Simulation summary

Task: estimate the r²SCANh result for ordered Hf0.75Ti0.25O2 (P-43m).
Answer: net magnetic moment 0.0 μB/atom

Task: estimate the r2SCAN meta-GGA result for BaIr2Ge2 (I4/mmm).
Answer: formation energy -0.7 eV/atom

Q: What does r2SCAN meta-GGA give for Fe2Cs2O3F2 (R-3c)?
A: The density is 3.66 g/cm³ and the cohesive energy is 4.50 eV/atom.

Q: What does DFT (PBE) give for Al4NiCe (Cmcm)?
A: The volume is 18 Å³/atom.
Experiment gives Al4NiCe (Cmcm) a volume of 18.17 Å³/atom (diffraction).

Task: estimate the r2SCAN meta-GGA result for Cr2Rb3H9 (R3m).
Answer: density 2.73 g/cm³, energy above competing phases -27 meV/atom and cohesive energy 2.39 eV/atom

Task: estimate the DD-RSH-CAM with spin-orbit coupling result for CdCaB2O5 (Pc).
Answer: calculated excess of the least direct gap over the band gap by DD-RSH-CAM 0.00 eV

Task: estimate the r²SCAN+D4 result for Si3H7O2(OH) (P1).
Answer: calculated least direct gap 5.98 eV

Task: estimate the r2SCAN meta-GGA result for TiGeSi4O12 (I-4).
Answer: formation energy -2.8 eV/atom

Task: estimate the HSE06 hybrid DFT result for monoclinic perovskite bismuth manganite (C2/c).
Answer: band gap by HSE06 0.31 eV
When it is measured, the band gap is 0.9 eV (monoclinic distorted perovskite, powder, soft X-ray emission and absorption).

Task: estimate the r²SCAN+rVV10 result for TaFeSe3 (P21/m).
Answer: formation energy -0.7 eV/atom

Q: What does r2SCAN meta-GGA give for KPmF4 (P4/mmm)?
A: The volume is 16 Å³/atom.

Task: estimate the r²SCAN+rVV10 result for GaTcI4Cl3 (P21/m).
Answer: formation energy -0.7 eV/atom

Task: estimate the DFT (PBE) result for RuMg (Pm-3m).
Answer: volume 15 Å³/atom

Task: estimate the r²SCANh result for CaLiP7 (P212121).
Answer: calculated band gap 2.5 eV

Q: What does r2SCAN meta-GGA give for Cd4Rh2Li7Ge3 (P-4m2)?
A: The formation energy is -0.4 eV/atom.

Q: What does r²SCAN+rVV10 give for Th2CN4 (P-1)?
A: The shear modulus is 50 GPa and the Young's modulus is 133 GPa.